According to DFT (LDA), Al4As3Sb [Cm] (+4.5% biaxial strain in the (010) plane) has a cell volume per atom of 25.4 Å³ per atom.

According to DFT-PBEsol, GeZr2TiO8 [C2/m] has a ⟨d_NN⟩ (Ge site, 6-fold coordination) of 1.931 Å.

At the MS2 level, CuGaSTe [Aem2] shows an average DOS within approximately ±0.4 eV of the Fermi level of 0.092 states/eV per atom.

At the DFT-PBEsol level, PdCuSnBi [P3m1] shows a formation energy of -0.21 eV atom⁻¹.

At the PET-MAD-S 1.6 (machine-learned potential) level, IrAl3 [Pm-3m] shows a Hill shear modulus of 61.31 GPa, a polycrystalline Young's modulus (Hill) of 161.4 GPa, an elastic tensor component C11 of 234.9 GPa, an elastic tensor component C12 of 101.7 GPa, an elastic tensor component C44 of 58.02 GPa and a Voigt-Reuss-Hill Poisson ratio ν_VRH of 0.316.

At the PET-MAD-S 1.6 (machine-learned potential) level, Sc3CdC [Pm-3m] shows a cell volume per atom of 18.6 Å³ per atom.

According to DFT (LDA), CoNiZnSn [P4mm] (+2.4% (001) biaxial strain) has a magnetic moment of 0.10 μB per atom.

At the DFT-PBEsol level, a 2D sheet of GeSSe (remark: doubtful) shows a work function Φ of 5.55 eV.

According to GFN1-xTB (tight binding), Pb2SeTe [P4/mmm] (+1.5% uniaxial strain along [110]) has a strain energy per atom of 5.686 meV atom⁻¹ and a σ (uniaxial, tension positive) of 4.149 GPa.

According to PET-OMAD-S (machine-learned potential), SrBiO3 [P21/c] (+4.5% (001) biaxial strain) has a strain energy per atom of 41.13 meV atom⁻¹ and an avg. in-plane stress (+ = tension) of 9.071 GPa.

In experiments on ZnGeN2 (Pna21), a = 6.45, b = 5.462, c = 5.193 Å (ordered orthorhombic, wurtzite-derived, powder X-ray diffraction, on the paper's own axes). At the DFT-PBEsol level, orthorhombic ZnGeN2 shows a lattice parameter along the a axis of 5.447 Å, a lattice parameter b of 6.412 Å, a unit cell dimension c of 5.189 Å, a crystal density of 6.085 g/cc and an average distance from each atom to its closest neighbor of 1.899 Å.

According to DFT-PBE, β-Si3N4 [P63/m] (+3% [1-100]/[11-20] shear strain) has a hole effective mass (harmonic mean over directions) of 1.043 mₑ, a strain energy per atom of 3.280 meV atom⁻¹ and a shear stress component of 3.299 GPa.

According to DFT-PBEsol, BaPd2Sb2 [P4/mmm] has a minimum optical phonon frequency ω_min at the Γ point (imaginary modes negative) of 50.07 cm^-1.

Measurements on NiSi2 (Fm-3m) find a volume of 13.17 Å³/atom (diffraction). At the rSCAN level, CaF2-type NiSi2 shows a cell volume per atom of 13.1 Å³ per atom.

At the DFT-PBE level, CaPt2Al9 [P6/mmm] (-1% (0001) biaxial strain) shows a cell volume per atom of 18.9 Å³ per atom.

At the SevenNet-l3i5 (machine-learned potential) level, ordered Zr0.75Hf0.25O2 [P4/mmm] shows a formation energy of -3.32 eV atom⁻¹.

At the DFT-PBEsol level, LaScB2O6 [R-3] (-0.75% uniaxial strain along [11-20]) (remark: doubtful) shows an electron band mass of 2.88 mₑ.

At the PW91 level, a sheet of MoS2 (+1.5% uniaxial strain along a shortest lattice vector) shows a strain energy per atom of 2.433 meV atom⁻¹ and an in-plane uniaxial stress (+ tensile, − compressive) of 1.714 N/m.

According to optB88-vdW, ordered In0.5Ga0.5S0.25Se0.75 [P3m1] has a cell volume per atom of 27.6 Å³ per atom.

At the DFT (LDA) level, ordered Nb0.25Ta0.75Si [Pmm2] shows a formation energy of -0.36 eV atom⁻¹.

When ZrSiO4 (zircon, I41/amd) is measured, the shear modulus is 98.5 GPa (293 K, resonant ultrasound spectroscopy) and the Young's modulus is 195 GPa (298 K). According to DFT-PBE, ZrSiO4 [Cmmm] has a Hill shear modulus of 120.5 GPa and a polycrystalline Young's modulus (Hill) of 308.0 GPa.

As measured, Ga3AlN4 (alloy, P63mc) has a band gap of 3.95 eV (film, 106 nm, 300 K, spectroscopic ellipsometry). At the GW (G0W0 from PBE) level, Ga3AlN4 [P3m1] (+2% uniaxial strain along [0001]) shows a calculated direct band gap of 3.131 eV.

According to DFT-PBEsol, ordered AlP0.5As0.5 [R3m] (remark: without LO-TO splitting) has an ω_max(Γ) of 414 cm^-1.

According to DFT-r2SCAN, MnCo3 [R-3m] (remark: doubtful: it includes the strain energy of another functional's geometry) has a formation energy of -0.07 eV atom⁻¹.